- La2YGa2 (space group P4/mbm): r²SCAN formation energy -0.6 eV atom⁻¹
- cubic Zn4Ir4Sr3 (space group I-43m, cubic): r²SCAN NN Ir–Zn separation 2.45 Å, NN Sr–Zn separation 3.19 Å
- monoclinic SnMnNiSe3 (space group P2_1/m, monoclinic): r2SCAN+rVV10 nickel site moment -0.52 μB, manganese site moment 4.21 μB
- KNa2AuS2 (space group Pnnm): r2SCAN+rVV10 electric field gradient Vzz at K 0.64 ×10²¹ V/m², EFG asymmetry parameter η at the K site 0.42, K quadrupolar coupling constant CQ (absolute value) 0.935 MHz, highest pure quadrupole resonance frequency of potassium 0.481 MHz, electric field gradient Vzz at Na -0.69 ×10²¹ V/m², EFG asymmetry parameter η at the Na site 0.55
- tetragonal AlMo2Si3 (space group P4mm, tetragonal): r²SCAN maximum ρλ over the transport axes 37.7 ×10⁻¹⁶ Ω m²
- Ga2TeSe4 (space group I4/m): r2SCAN+rVV10 ratio of bulk modulus to shear modulus 1.12, longitudinal speed of sound 3.34 km s⁻¹, sound velocity vT (shear mode) 2.13 km s⁻¹, Debye-averaged speed of sound 2.34 km s⁻¹, characteristic Debye temperature Θ 236 K, minimal lattice thermal conductivity (k_min) 0.48 W/mK
- tetragonal Hg2Rh (space group P4/mmm, tetragonal): r²SCAN reflection dip wavelength λ_dip 440 nm, reflectance R(λ_dip) 32 %
- Pt5Zn (space group Cmmm): r²SCAN minimum Pt–Pt interatomic distance 2.71 Å, NN Pt–Zn separation 2.72 Å
- Hf2TiNbN (space group P4/mmm): r²SCAN optical dielectric constant (real part, 633 nm) 0.93, imaginary part of the dielectric constant at a wavelength of 633 nm 20
- α-PbO2-type SnO2: HSE theoretical energy band gap 3.1 eV; vs experimental value: SnO2 (Pbcn): band gap = 3.74 eV (film, optical transmission)
- hexagonal AgMg3 (space group P6_3cm, hexagonal): r²SCAN L* 91, CIELAB a* -1, CIE b* -1, chroma C* 2
- Cs2AgCmBr6 (space group Fm-3m): r2SCAN+rVV10 E(VB) − E(VB−1) in the spin channel of the valence-band maximum 0.00 eV